First-principles data

According to GGA-PBEsol, the (010) surface of VMo2 (Cmcm) (19.5 Å film) (remark: doubtful: the k-mesh, or the interpolation on it, may be too coarse) has a DOS near EF (about ±0.2 eV) of 0.670 states/eV per atom.

According to GGA-PBEsol, a zirconium-on-hafnium substitution (6-fold site) in Hf5Si4 (P4_12_12) (site fraction 1/20) has a substitution energy E_sub of -0.1 eV.

According to GGA-PBEsol, a (10-10) slab of Co5Fe (P-3m1) (6.8 Å thick) has an average nearest-neighbor distance of 2.395 Å, a film thickness t from the outermost nuclear positions of 4.963 Å and a shortest interatomic contact of 2.393 Å.

At the r²SCAN level, a (001) slab of PdIr8 (I4/mmm) (5.7 Å thick) shows a surface energy per unit area of 2.9 J/m^2.

According to DD-PBE0, a cadmium-on-zinc substitution in wurtzite-stannite copper zinc silicon sulfide (site fraction 1/4) has a calculated maximum bandgap in the neighbourhood of the Fermi energy of 2.454 eV and a calculated E_LUMO − E_HOMO of 2.454 eV. In experiments on undoped Cu2ZnSiS4 (wurtz-stannite, Pmn21), the band gap is 2.99 eV (indirect, E perpendicular to c, extrapolated to 0 K).

At the r2SCAN+rVV10 level, neutral cobalt on the tellurium site in CoTeBr (C2/m) (36-atom supercell) (remark: doubtful) shows an avg. 1NN radial relaxation around the defect (+ outward, − inward) of -0.100 Å and a max. displacement of host atoms of 0.155 Å.

At the rVV10 level, a neutral vacant chlorine site in InCaClBr2 (Cmcm) (30-atom cell, chemical potentials of the pure elements) shows a formation energy E_f of 4.2 eV.

At the SOGGA level, a neutral vacant indium site (site 4 of 4) in Ga2In4P3Sb3 (P1) (36-atom cell, chemical potentials of the pure elements) (remark: doubtful: it includes the strain energy of another functional's geometry) shows a formation energy E_f of 1.4 eV.

According to EAM (force field), a (010) slab of AlTa3 (Cmcm) (14.2 Å thick) has a surface energy per unit area of 1.7 J/m^2.

According to MACE-MPA-0 (machine-learned potential), Ba5SSe4 (Immm) has a ΔHf of -2.1 eV atom⁻¹.

According to r²SCAN, GaAl3Ca2B4O14 (R3) has a mixing energy relative to CaAl2B2O7 and CaGa2B2O7 in the R-3c structure of -0.388 meV/atom.

At the r²SCAN level, Bi2RhY (C2/m) shows a DOS near EF (about ±0.2 eV) of 0.671 states/eV per atom.

According to SOGGA, a (10-11) slab of Sn4Cu2Ag (R-3m) (3.7 Å thick) has an E_vac − EF of 4.2 eV.

According to WC, a neutral S vacancy (site 3 of 3) in Ni2GaS3 (Cc) (36-atom cell) has a DOS near EF (about ±0.4 eV) of 0.852 states/eV per atom.

According to PET-OMAD-S+D3(BJ) (machine-learned potential), hafnium oxide (Pmn2_1) has an atomic volume of 11 Å³/atom. Measurements on HfO2 (P21/c) find a volume of 11.53 Å³/atom (diffraction).

At the MS-B86bl level, neutral sulfur on the phosphorus site in Na2KPO3S (Cm) (32-atom supercell) shows a total spin moment ms of the cell of 1 Bohr magnetons and a maximum site-projected spin moment of 0.351 Bohr magnetons.

According to r2SCAN+D3(BJ), InMg6Ba2 (C2/m) (remark: doubtful) has a DOS near EF (about ±0.2 eV) of 0.530 states/eV per atom.

At the HSE06 level, a (11-20) slab of Ga4BP5 (R3m) (7.4 Å thick) shows an ionization potential of 5.8 eV.

According to r2SCAN+SOC, the (001) surface of Nb2WMo6 (C2/m) (9.8 Å film) has a DOS near EF (about ±0.2 eV) of 0.789 states/eV per atom.

According to HSE06, a (100) slab of Al5NiCo2 (I4mm) (4.0 Å thick) has an E_vac − EF of 4.5 eV.

According to r²SCAN, D03 triiron aluminide has a DOS near EF (about ±0.4 eV) of 0.760 states/eV per atom, a spin polarization ratio near the Fermi energy of -54.97 % and a maximum site-projected spin moment of 2.647 Bohr magnetons. Experiment gives it an ordered moment of 2.14 μB (ordered bcc, for Fe, Fe site with eight Fe neighbours).

At the optB88-vdW level, a neutral vacant boron site in Al3Ga2BN6 (R3) (48-atom cell, chemical potentials of the pure elements) (remark: doubtful: it includes the strain energy of another functional's geometry) shows a formation energy E_f of 8.0 eV.

At the HSE03 level, SrRuRhP2 (I-4m2) shows a calculated band gap Eg of 0.0 eV.

According to r²SCAN, a (11-20) slab of MnTlSbI6 (P312) (7.5 Å thick) has an EA of 3.9 eV.

According to vdW-DF-cx, a zinc-on-gallium substitution (site 4 of 9) in Ga9Ir2 (Pc) (site fraction 1/36) has a DOS near EF (about ±0.4 eV) of 0.225 states/eV per atom.

At the PBEsol+DMFT level, an aluminum-on-manganese substitution in SnMnNa2O4 (P2/m) (site fraction 1/4) shows a largest persistent d-electron local moment in the paramagnet of 4.854 Bohr magnetons and a maximum short-time (τ = 0) d-shell moment of 4.869 Bohr magnetons.

According to HSE06, an antimony-on-bismuth substitution (6-fold site) in Bi4Ba3Li4 (C2/m) (site fraction 1/12) has a substitution energy E_sub of -0.3 eV.

At the PBEsol+DMFT level, a neutral O vacancy in Ni3CuO (Pm-3m) (40-atom cell) shows a largest persistent d-electron local moment in the paramagnet of 0.458 Bohr magnetons and a maximum short-time (τ = 0) d-shell moment of 1.051 Bohr magnetons.

At the HSE06 level, a tungsten-on-tantalum substitution (next to 5 As, 3 P and 3 Ta) in MoTa3As4P4 (Cm) (site fraction 1/9) shows a DOS near EF (about ±0.4 eV) of 0.276 states/eV per atom.

According to GGA-PBEsol, Zn3Zr (P6_3/mmc) has a DOS near EF (about ±0.4 eV) of 0.395 states/eV per atom.

At the HISS level, NiCoRu (C2/m) shows a net magnetization of 1.6 μB per atom.

At the r²SCAN level, a (10-11) slab of Cu3Ag2 (R-3m) (4.7 Å thick) shows an E_vac − EF of 4.4 eV.